DFT results

Calculations on Pd2PtCo3O6 (space group C2/m) ((010)-plane biaxial strain: +0.75%) with DFT-PBEsol yield a cell parameter a of 11.97 Å, a lattice constant b of 2.790 Å, a cell parameter along the c axis of 8.842 Å, a crystal density of 9.264 g/cc, a mean nearest-neighbor separation of 1.915 Å and a minimum distance from Co to its nearest neighbors of 1.884 Å. With DFT (LDA), we obtain for Pt4PdNi3Si8 (space group Pm) a cell parameter a of 5.393 Å, a lattice constant b of 3.455 Å, a cell parameter along the c axis of 11.61 Å, a crystal density of 9.881 g/cc, a mean nearest-neighbor separation of 2.335 Å and an angle β between the conventional lattice vectors a and c of 90.21 deg. With DFT-PBE, we obtain for Li2BiAsF12 (space group P-1) ((001)-plane biaxial strain: +0.8%) a cell parameter a of 5.394 Å, a lattice constant b of 5.570 Å, a cell parameter along the c axis of 9.260 Å, a crystal density of 3.782 g/cc, a mean nearest-neighbor separation of 1.913 Å and a minimum distance from As to its nearest neighbors of 1.767 Å. Calculations on TaNbP2 (space group Imm2) ((001)-plane biaxial strain: +3%) with DFT-PBEsol yield a cell parameter a of 3.406 Å, a lattice constant b of 3.420 Å, a cell parameter along the c axis of 11.00 Å, a crystal density of 8.706 g/cc, a mean nearest-neighbor separation of 2.529 Å and a minimum distance from P to its nearest neighbors of 2.529 Å. Calculations on In4SeS3 (space group P1) (-1.5% biaxial strain in the (001) plane) with r²SCAN+D3(BJ) yield a cell parameter a of 5.955 Å, a lattice constant b of 5.964 Å, a cell parameter along the c axis of 6.153 Å, a crystal density of 5.489 g/cc, a mean nearest-neighbor separation of 2.570 Å and a minimum distance from Se to its nearest neighbors of 2.660 Å. With DFT-PBEsol, we obtain for HfTiGe2Si2 (space group C2) ((001)-plane biaxial strain: +2.4%) a cell parameter a of 5.114 Å, a lattice constant b of 8.730 Å, a cell parameter along the c axis of 5.062 Å, a crystal density of 7.286 g/cc, a mean nearest-neighbor separation of 2.623 Å and a minimum distance from Si to its nearest neighbors of 2.615 Å. Calculations on MnNi (space group Amm2) with DFT-PBEsol yield a cell parameter a of 4.008 Å, a lattice constant b of 2.507 Å, a cell parameter along the c axis of 4.262 Å, a crystal density of 8.812 g/cc and a mean nearest-neighbor separation of 2.459 Å. Calculations on MgZnSe2 (space group R-3m) (at 1 GPa) with DFT-PBE yield a cell parameter a of 3.831 Å, a cell parameter along the c axis of 18.75 Å, a crystal density of 5.176 g/cc, a mean nearest-neighbor separation of 2.694 Å, a minimum distance from Mg to its nearest neighbors of 2.737 Å and a d_max from Mg to its first coordination shell of 2.737 Å. With DFT (r2SCAN), we obtain for In6GaP5As2 (space group I4mm) a cell parameter a of 3.865 Å, a cell parameter along the c axis of 39.68 Å, a crystal density of 5.959 g/cc and a mean nearest-neighbor separation of 2.640 Å. Calculations on Ag2Cu3NiSn2 (space group Pm) (-1.5% biaxial strain in the (100) plane) with DFT-PBE yield a cell parameter a of 4.969 Å, a lattice constant b of 4.399 Å, a cell parameter along the c axis of 5.794 Å, a crystal density of 9.211 g/cc, a mean nearest-neighbor separation of 2.690 Å and a minimum distance from Sn to its nearest neighbors of 2.674 Å. With DFT-PBEsol, we obtain for defect chalcopyrite HgGa2S4 (space group I-4) (uniaxial strain ∥ [001]: +1%) a cell parameter a of 5.490 Å, a cell parameter along the c axis of 10.33 Å, a crystal density of 4.994 g/cc, a mean nearest-neighbor separation of 2.323 Å, a minimum distance from Ga to its nearest neighbors of 2.287 Å and a d_max from Ga to its first coordination shell of 2.290 Å. Experimentally, unstrained HgGa2S4 (I-4) has a density of 4.9 g/cm³. Experimentally, unstrained HgGa2S4 (tetragonal, I-4) has a = 5.507, c = 10.23 Å. Calculations on Mg3ZnS4 (space group R-3m) (at 6 GPa) with DFT-PBEsol yield a cell parameter a of 3.561 Å, a cell parameter along the c axis of 34.84 Å, a crystal density of 3.470 g/cc, a mean nearest-neighbor separation of 2.509 Å and an average distance from the S site to its 6 nearest neighbors of 2.517 Å. Calculations on Ti2AlGaO6 (space group R3) ((0001)-plane biaxial strain: -1.5%) with DFT-PBEsol yield a cell parameter a of 4.949 Å, a cell parameter along the c axis of 13.72 Å, a crystal density of 4.939 g/cc, a mean nearest-neighbor separation of 1.910 Å, a minimum distance from O to its nearest neighbors of 1.865 Å and a d_max from O to its first coordination shell of 2.123 Å. Calculations on InGa3S4 (space group P3m1) (-1.5% uniaxial strain along [1-100]) with PBE+D3(BJ) yield a cell parameter a of 3.630 Å, a cell parameter along the c axis of 15.65 Å, a crystal density of 4.164 g/cc, a mean nearest-neighbor separation of 2.391 Å, a minimum distance from Ga to its nearest neighbors of 2.359 Å and a d_max from Ga to its first coordination shell of 2.616 Å. Calculations on PbGeCO (space group P3m1) with DFT (r2SCAN) yield a cell parameter a of 3.765 Å, a cell parameter along the c axis of 5.378 Å, a crystal density of 7.744 g/cc and a mean nearest-neighbor separation of 2.131 Å. Calculations on SnGe7Se8 (space group Cm) ((001)-plane biaxial strain: +1.6%) with r²SCAN+rVV10 yield a cell parameter a of 9.204 Å, a lattice constant b of 7.814 Å, a cell parameter along the c axis of 11.03 Å, a crystal density of 5.272 g/cc, a mean nearest-neighbor separation of 2.564 Å and a minimum distance from Se to its nearest neighbors of 2.540 Å. Calculations on InGaP2 (space group P3m1) (uniaxial strain ∥ [0001]: +1%) with DFT-PBEsol yield a cell parameter a of 3.975 Å, a cell parameter along the c axis of 6.655 Å, a crystal density of 4.494 g/cc, a mean nearest-neighbor separation of 2.412 Å, a minimum distance from In to its nearest neighbors of 2.495 Å and a d_max from In to its first coordination shell of 2.556 Å. With DFT-PBEsol, we obtain for Co2NBr (space group P3m1) (remark: doubtful) a cell parameter a of 3.216 Å, a cell parameter along the c axis of 6.030 Å, a crystal density of 6.512 g/cc and a mean nearest-neighbor separation of 1.964 Å. Calculations on ZrTiO4 (space group P-4m2) with DFT-PBE yield a cell parameter a of 3.516 Å, a cell parameter along the c axis of 5.273 Å, a crystal density of 5.173 g/cc and a mean nearest-neighbor separation of 1.992 Å. As measured, ZrTiO4 (orthorhombic, Pbcn) has a density of 5.15 g/cm³ (theoretical density from unit cell). Calculations on alpha-quartz SiO2 ((0001)-plane biaxial strain: -3%) with DFT-PBE yield a cell parameter a of 4.878 Å, a cell parameter along the c axis of 5.552 Å, a crystal density of 2.616 g/cc, a mean nearest-neighbor separation of 1.624 Å, a minimum distance from Si to its nearest neighbors of 1.624 Å and a d_max from Si to its first coordination shell of 1.629 Å. Experiment gives unstrained SiO2 (α-quartz, P3121) a = 4.91, c = 5.371 Å (polycrystal, natural mineral in ore, XRD Rietveld refinement). Experiment gives unstrained SiO2 (β-quartz (low-temperature form, trigonal), P3121) a density of 2.65 g/cm³ (293 K). Calculations on NaTiSi2O6 (space group C2/c) (uniaxial strain ∥ [100]: -0.75%) with DFT-PBE yield a cell parameter a of 9.857 Å, a lattice constant b of 8.860 Å, a cell parameter along the c axis of 5.309 Å, a crystal density of 3.323 g/cc, a mean nearest-neighbor separation of 1.745 Å and a minimum distance from Ti to its nearest neighbors of 1.994 Å. As measured, NaTiSi2O6 (C2/c) has a = 9.692, b = 8.874, c = 5.301 Å (single crystal, single-crystal X-ray diffraction, on the paper's own axes). With DFT (r2SCAN), we obtain for TiMoN2 (space group P-6m2) ((0001)-plane biaxial strain: -1.5%) a cell parameter a of 2.925 Å, a cell parameter along the c axis of 10.51 Å, a crystal density of 7.328 g/cc, a mean nearest-neighbor separation of 2.120 Å, a minimum distance from Mo to its nearest neighbors of 2.164 Å and a d_max from Mo to its first coordination shell of 2.190 Å. With DFT-PBEsol, we obtain for Li2NiTiS4 (space group P2/m) (+2% uniaxial strain along [001]) a cell parameter a of 5.925 Å, a lattice constant b of 3.351 Å, a cell parameter along the c axis of 6.197 Å, a crystal density of 3.367 g/cc, a mean nearest-neighbor separation of 2.361 Å and a minimum distance from Li to its nearest neighbors of 2.486 Å. With DFT (r2SCAN), we obtain for galena (PbS) (space group Fm-3m) (at 3 GPa) a cell parameter a of 5.882 Å, a crystal density of 7.809 g/cc, a mean nearest-neighbor separation of 2.941 Å, a minimum distance from Pb to its nearest neighbors of 2.941 Å, a d_max from Pb to its first coordination shell of 2.941 Å and a dilatation ΔV/V of -4.580 %. Measurements on PbS (Fm-3m) at ambient pressure find a = 5.935 Å. Measurements on PbS (galena, Fm-3m) at ambient pressure find a density of 7.58 g/cm³. With DFT-PBEsol, we obtain for alpha-Ga2O3 ((0001)-plane biaxial strain: +1%) a cell parameter a of 5.056 Å, a cell parameter along the c axis of 13.36 Å, a crystal density of 6.316 g/cc, a mean nearest-neighbor separation of 1.942 Å, a minimum distance from O to its nearest neighbors of 1.942 Å and a d_max from O to its first coordination shell of 2.089 Å. Experimentally, unstrained Ga2O3 (corundum, R-3c) has a = 4.982, c = 13.439 Å. Experimentally, unstrained Ga2O3 (α (corundum type), R-3c) has a density of 6.4762 g/cm³ (297 K, X-ray density). With DFT-PBE, we obtain for Sn2GeSeTe2 (space group P21/m) a cell parameter a of 7.548 Å, a lattice constant b of 4.358 Å, a cell parameter along the c axis of 10.76 Å, a crystal density of 6.046 g/cc, a mean nearest-neighbor separation of 2.933 Å and an angle β between the conventional lattice vectors a and c of 90.45 deg. Calculations on SrSnBr4 (space group P4/nmm) (at 2 GPa) with r²SCAN+rVV10 yield a cell parameter a of 5.491 Å, a cell parameter along the c axis of 11.47 Å, a crystal density of 5.049 g/cc, a mean nearest-neighbor separation of 2.918 Å, a minimum distance from Br to its nearest neighbors of 2.689 Å and a d_max from Br to its first coordination shell of 3.444 Å. Calculations on SnSb2Te4 (space group I-4m2) (at 4 GPa) with DFT-PBE yield a cell parameter a of 6.061 Å, a cell parameter along the c axis of 11.97 Å, a crystal density of 6.590 g/cc, a mean nearest-neighbor separation of 3.004 Å and an average distance from the Sb site to its 6 nearest neighbors of 3.030 Å. Experimentally, SnSb2Te4 (trigonal, R-3m) at ambient pressure has a density of 6.493 g/cm³ (calculated from lattice parameters). With DFT (LDA), we obtain for Ag2PbSiO4 (space group P-3m1) (at 4 GPa) a cell parameter a of 2.910 Å, a cell parameter along the c axis of 14.48 Å, a crystal density of 8.054 g/cc, a mean nearest-neighbor separation of 2.091 Å and an average distance from the Si site to its 6 nearest neighbors of 1.870 Å. Calculations on GaInAsBi (space group P3m1) ((11-20)-plane biaxial strain: +2%) with DFT (LDA) yield a cell parameter a of 4.371 Å, a cell parameter along the c axis of 7.265 Å, a crystal density of 6.583 g/cc, a mean nearest-neighbor separation of 2.576 Å, a minimum distance from In to its nearest neighbors of 2.645 Å and a d_max from In to its first coordination shell of 2.914 Å. Calculations on Gd3Hg4Ge (space group I4/mcm) with PBE+U yield a cell parameter a of 8.165 Å and a cell parameter along the c axis of 12.18 Å. With rVV10, we obtain for AlBN2 (space group P-6m2) (at 6 GPa) a cell parameter a of 2.858 Å, a cell parameter along the c axis of 6.221 Å, a crystal density of 2.484 g/cc, a mean nearest-neighbor separation of 1.650 Å, a minimum distance from Al to its nearest neighbors of 1.650 Å and a d_max from Al to its first coordination shell of 1.650 Å.